N4VWZr2 (Cm) | PET-OMAD-S (machine-learned potential) (remark: without LO-TO splitting) | highest optical phonon frequency at Γ 608 cm⁻¹
CaIn2AsP (P63mc) | PBE | lattice constant a 4.140 Å | c-axis length 17.74 Å | mass density 4.736 g/cm3 | average nearest-neighbor distance ⟨dNN⟩ 2.739 Å
BiFe2O6Sb (Cm) | SevenNet-0 (machine-learned potential) | volume per atom 14.2 Å³/atom
BeMg2O3 (Imm2) | MACE-MPA-0 (machine-learned potential) | incompressibility 136 GPa
TiS2 (P-3m1) | LDA (VWN) | electronic DOS in a window of about ±0.2 eV centered on the Fermi energy 0.207 states/eV per atom | ⟨vF⟩ 3.563 10⁵ m/s
6H-SiC (P63mc) | PET-OMat-S (machine-learned potential) | Hill shear modulus 184.6 GPa | aggregate Young's modulus Y (VRH) 429.3 GPa | C11 480.5 GPa | C12 105.2 GPa | C13 51.50 GPa | C33 531.5 GPa [measured: shear modulus 183 GPa (α (mainly 6H), ceramic, pressureless sintered with B, residual graphite, density 3.163 g/cm3, ultrasonic wave speeds), Young's modulus 410 GPa (α (mainly 6H), ceramic, 99.3% dense, sintered with 3700 ppm B, minor graphite), C11 500 GPa (6H, single crystal, 298 K, mixed polytype specimen, predominantly 6H), C12 92 GPa (6H, 300 K, ultrasonic resonance), C13 52 GPa (6-layer polytype, single crystal, 300 K), C33 564 GPa (6H, 300 K, ultrasonic resonance)]
wurtzite SZn | PBE (remark: without LO-TO splitting) | highest optical phonon frequency at Γ 323 cm⁻¹ [measured: SZn (F-43m): highest zone-centre phonon 276.9 cm⁻¹ (inelastic neutron scattering at room temperature)]
Al3N8Sc5 (R-3m) | r2SCAN+rVV10 | electron effective mass 0.36 m0